Crystal; Space group; System; Functional; Remark; Result; measured
HfTi4C2N3; R3m; P substituting for C (next to 6 Ti), 1 in 8; DFT (r2SCAN); -; "a-axis lattice constant 3.099 Å; unit cell dimension c 37.74 Å; avg. dopant–NN distance (6 neighbors) 2.320 Å; volume change per atom 2.545 %"; -
TaWV2S8; P-6m2; -; MS0; -; "mean density of states in a window of roughly ±0.4 eV centred on E_F 0.247 states/eV per atom; spin polarisation near the Fermi level 2.25 %; maximum atom-resolved spin moment 1.086 μ_B"; -
Hf2SSe3; -; Sb-on-Se substitution (SbSe) (site 1 of 3) in a sheet, substitution level 1/18; DFT-PBEsol; doubtful; energy of substitution 2.60 eV; -
NbSe2Cl2; P-1; -; r2SCAN+D3(BJ); -; atomic volume 23.6 Å^3/atom; volume = 23.68 Å³/atom (diffraction)